Q: What does DFT (r2SCAN) give for rhombohedral Pd8ON15 (R-3, no. 148) (closely spaced dopants)?
A: The d_min(O–O) is 1.429 Å.

Task: estimate the HSE03 result for Ca at the Sr position (Ca_Sr) (13-fold site) in tetragonal Sr4In2N (I41/amd, no. 141) (on 1 of 16 sublattice sites).
Answer: DOS near EF (about ±0.4 eV) 0.370 states/eV per atom

Q: What does rVV10 give for a 2D slab of rhombohedral SnZrO3 (R-3, no. 148) (3-layer-thick film)?
A: The hole conductivity effective mass (directional harmonic mean) is 0.635 m_0.

Task: estimate the DFT (r2SCAN) result for Sc substituting for Ta in TaSi3C4 (Amm2) (1 in 4).
Answer: ΔE_sub -1.56 eV

Task: estimate the vdW-DF3-opt2 result for a (110)-oriented surface of tetragonal La3Cu2Zn (P4/mmm, no. 123) (10.3 Å thin film).
Answer: vacuum work function 3.09 eV

Task: estimate the hybrid DFT (HSE06) result for the (001) surface of AgAuTe (C2/m) (5.6 Å film) (remark: doubtful: it includes the strain energy of another functional's geometry).
Answer: surface energy 0.22 J/m2

Task: estimate the hybrid DFT (HSE06) result for cubic Hf4Ru7Si6 (Im-3m, no. 229).
Answer: DOS near EF (about ±0.4 eV) 0.234 states/eV per atom

Task: estimate the DFT-PBEsol result for Na at the Ca position (Na_Ca) in orthorhombic Ca2SnO4 (Pbam, no. 55) (on 1 of 8 sublattice sites).
Answer: ΔE_sub 4.91 eV

Task: estimate the DFT (r2SCAN) result for orthorhombic Pt4Zn3Al (Fmmm, no. 69).
Answer: lattice parameter a 5.691 Å, cell parameter along the b axis 5.694 Å, unit-cell edge length c 14.00 Å, mass per unit volume 14.69 g/cm³, average nearest-neighbor distance 2.650 Å and average bond length from Zn to its 12 closest atoms 2.733 Å

Q: What does DFT-PBEsol give for a neutral Ag-site vacancy (V_Ag) in monoclinic SrLa2Ag2Al7 (C2/m, no. 12) (supercell of 36 atoms)?
A: The DOS near EF (about ±0.4 eV) is 0.472 states/eV per atom.

Task: estimate the DFT (r2SCAN) result for a neutral Se-site vacancy (V_Se) (site 4 of 4) in monoclinic ordered Mg0.2Zn0.8Se0.8Te0.2 (Cm, no. 8) (supercell of 30 atoms).
Answer: average outward movement of the atoms coordinating the defect site -0.185 Å and max. displacement of host atoms 0.808 Å

In experiments on Pd (Fm-3m), the work function is 5.12 eV (given as chemical potential of solid metal).
Task: estimate the DFT-PBEsol result for the (0001) surface of Pd (R-3m) (6.8 Å film).
Answer: vacuum work function 5.42 eV

Task: estimate the hybrid DFT (HSE06) result for a (001) slab of MgRhZn (thickness ≈ 14 Å, indices referred to the ordered cell, Cd substituted for the outermost Mg).
Answer: vacuum work function 4.11 eV

Q: What does DFT-PBEsol give for Li at the Mg position (Li_Mg) in rhombohedral MgGd3O (R-3m, no. 166) (on 1 of 6 sublattice sites)?
A: The DOS near EF (about ±0.4 eV) is 1.256 states/eV per atom, the total spin magnetic moment of the cell is 0.081 μ_B and the largest local spin magnetic moment μ_spin is 6.988 μ_B.

Task: estimate the hybrid DFT (HSE06) result for a (010)-oriented surface of orthorhombic ordered AlP0.2As0.2Sb0.6 (Imm2, no. 44) (8.4 Å thin film).
Answer: ionization energy 5.24 eV

Task: estimate the MEAM (force field) result for V4Pt (R-3m) (remark: without LO-TO splitting).
Answer: highest phonon wavenumber at q = 0 (without LO–TO splitting) 266 cm⁻¹

Task: estimate the PBEsol+SOC result for a neutral H interstitial in RbScS2O8 (P-3) (36-atom cell) (remark: doubtful: differences from other cells or methods may come from unequal k-meshes, smearings or other settings).
Answer: largest local spin magnetic moment μ_spin 0.369 μ_B

Task: estimate the r2SCANh result for a neutral Rb-site vacancy (V_Rb) in tetragonal RbNiC2N2Br (I4/mmm, no. 139) (supercell of 28 atoms).
Answer: calculated largest energy gap near the Fermi level 1.989 eV, total spin magnetic moment of the cell 3 μ_B and largest local spin magnetic moment μ_spin 1.603 μ_B

Experiment gives GaNbO4 (C2/m) a = 12.66, b = 3.792, c = 6.615 Å (diffraction, on the paper's own axes).
Q: What does hybrid DFT (HSE06) give for monoclinic GaNbO4 (C2/m, no. 12)?
A: The lattice parameter a is 12.48 Å, the cell parameter along the b axis is 3.784 Å and the unit-cell edge length c is 6.606 Å.

Q: What does DFT (LDA) give for a neutral Sr vacancy in SrAl2Se2Te2 (Cccm) (28-atom cell) (remark: doubtful: the moment doesn't fit the electron count, so bands are partly filled on this k-mesh)?
A: The total spin magnetic moment of the cell is 0.618 μ_B and the largest local spin magnetic moment μ_spin is 0.073 μ_B.

Task: estimate the rMS-RPBEl result for a neutral Cl vacancy (site 4 of 6) in SbBrCl3 (P1) (30-atom cell).
Answer: total spin magnetic moment of the cell 0.999 μ_B and largest local spin magnetic moment μ_spin 0.213 μ_B

Q: What does PET-OMat-S (machine-learned potential) give for monoclinic CoRhNi6Cu6 (Pm, no. 6)?
A: The mean atomic volume is 11.5 Å³ per atom.

Task: estimate the AM05 result for Bi at the Ti position (Bi_Ti) in L12 TiRh3 (on 1 of 8 sublattice sites).
Answer: DOS near EF (about ±0.4 eV) 0.887 states/eV per atom

Q: What does HSE03 give for a (10-10)-oriented surface of rhombohedral ordered Ta1.5Nb1.5Pt (R32, no. 155) (10.5 Å thin film) (remark: doubtful: it includes the strain energy of another functional's geometry)?
A: The surface energy is 2.73 J/m2.